First-principles data

hybrid DFT (HSE06) predicts that Ca2TiSnO6 (P4/mmm, No. 123) has a calculated band gap of 4.52 eV.

optB88-vdW gives Sb2Se2Te (R3m, No. 160) (under +2% of biaxial strain in the (0001) plane) a calculated widest gap near the Fermi level of 0.270 eV and a calculated gap between filled and empty levels of 0.270 eV.

DFT (r2SCAN) gives RbKBa6 (P-6m2) a density of states within about 0.4 eV of the Fermi level of 1.533 states/eV per atom.

MACE-MPA-0 (machine-learned potential) gives Cd2SO (P4/mmm, No. 123) a shear modulus (Hill average) of 34.94 GPa, a Young's modulus (Hill average) of 94.33 GPa, an energy of mixing from CdO and CdS in the Fm-3m structure of 164.5 meV/atom, a Poisson's ratio (Hill average) of 0.350, a longitudinal speed of sound in a polycrystal of 4.765 km/s and a transverse speed of sound in a polycrystal of 2.290 km/s.

PET-MAD-S 1.6+D3(BJ) (machine-learned potential) predicts that the (010) surface of InTe (C2/m) (6.7 Å film) has a surface energy of 0.61 J/m².

r2SCAN+rVV10 predicts that neutral O in an interstitial position in NbSeTe (P-6m2, No. 187) (24-atom cell) (remark: doubtful) has a density of states within about 0.4 eV of the Fermi level of 0.722 states/eV per atom.

DFT-PBE gives Au2O3 (Fdd2, No. 43) a calculated smallest direct gap of 1.141 eV.

DFT (r2SCAN) predicts that a (110)-oriented surface of Ru2PtCoAl2 (P4mm, No. 99) (4.1 Å film) has a density of states within about 0.2 eV of the Fermi level of 0.773 states/eV per atom, a spin polarisation near the Fermi level of 1.41 % and a largest spin moment on one atom of 1.574 μB.

PBEsol+D3(BJ) predicts that Al4PAs3 (Pmm2) has a calculated widest gap near the Fermi level of 1.211 eV and a calculated gap between filled and empty levels of 1.211 eV.

revTPSS predicts that a (11-20)-oriented surface of ScGaMgO4 (R3m, No. 160) (6.7 Å film) (remark: doubtful: it includes the strain energy of another functional's geometry) has a surface energy of 1.22 J/m².

PET-OMat-S+D3(BJ) (machine-learned potential) gives a (10-10)-oriented surface of wurtzite InN (P63mc, No. 186) (12.4 Å film) a surface energy of 1.50 J/m².

hybrid DFT (HSE06) gives a sheet of WTe2 (under -0.75% of biaxial strain in its plane) a calculated widest gap near the Fermi level of 1.646 eV and a calculated gap between filled and empty levels of 1.646 eV.

DFT-PBE predicts that a neutral vacant In site (site 1 of 3) in ordered In0.75Al0.25P0.75As0.25 (Pm, No. 6) (32-atom cell) (remark: doubtful: the moment doesn't fit the electron count, so bands are partly filled on this k-mesh) has a calculated widest gap near the Fermi level of 0.735 eV and a calculated gap between filled and empty levels of 0.000 eV.

mBJ predicts that substitutional F on the O site (site 3 of 3) in monoclinic InGaO3 (16.7% F) has a calculated widest gap near the Fermi level of 2.611 eV and a calculated gap between filled and empty levels of 0.000 eV. In the lab, undoped InGaO3 (β-Ga2O3 type, C2/m) shows a band gap of 3.3 eV (approximate).

DFT (r2SCAN) gives InGa3AlP5 (R3m) a volume of 21.3 Å³ per atom.

DFT (LDA) gives a (100)-oriented surface of In2Al5 (C2/m, No. 12) (8.9 Å film) (remark: doubtful) a density of states within about 0.2 eV of the Fermi level of 0.423 states/eV per atom.

DFT (r2SCAN) predicts that a neutral Ti-on-Hf antisite (site 1 of 4) in Hf4TiC2N3 (Cm) (30-atom cell) has a mean outward shift of the defect site's first shell of neighbours of -0.047 Å and a largest shift of a host atom of 0.154 Å.

DFT-PBEsol gives a (11-20)-oriented surface of WSiC2 (P3m1, No. 156) (4.6 Å film) a mean distance to the nearest neighbour of 1.864 Å, a distance between the film's outermost nuclei of 3.244 Å and a shortest distance between two atoms of 1.814 Å.

DFT-PBE gives the (11-20) surface of InAlN2 (P3m1) (6.6 Å film) an ionization potential of 5.46 eV.

MACE-MPA-0 (machine-learned potential) predicts that a neutral Ti vacancy (site 1 of 2) in BaSr2Ti3O9 (P-3m1) (30-atom cell, from the pure elements) has a defect formation energy of 13.59 eV.

PET-OMat-S (machine-learned potential) gives MoPt2 (Immm, No. 71) a volume of 15.4 Å³ per atom. When MoPt2 (Immm) is measured, the volume is 15.06 Å³/atom (diffraction).

DFT (r2SCAN) gives C substituting for N (next to 1 Ge and 2 Si) in Ge3Si3N8 (P-6) (1 in 24) a net spin moment of the cell of 1 μB and a largest spin moment on one atom of 0.428 μB.

vdW-DF-C09 predicts that substitutional Sb on the Se site (next to 3 Hg and 1 Zn) in ordered Hg0.5Zn0.5Se (P3m1, No. 156) (1 in 16) (remark: doubtful: the moment doesn't fit the electron count, so bands are partly filled on this k-mesh) has a net spin moment of the cell of 0.667 μB and a largest spin moment on one atom of 0.220 μB.

DFT (r2SCAN) gives a neutral Zr self-interstitial in zinc-blende ZrC (32-atom cell) a net spin moment of the cell of 3.998 μB and a largest spin moment on one atom of 0.281 μB.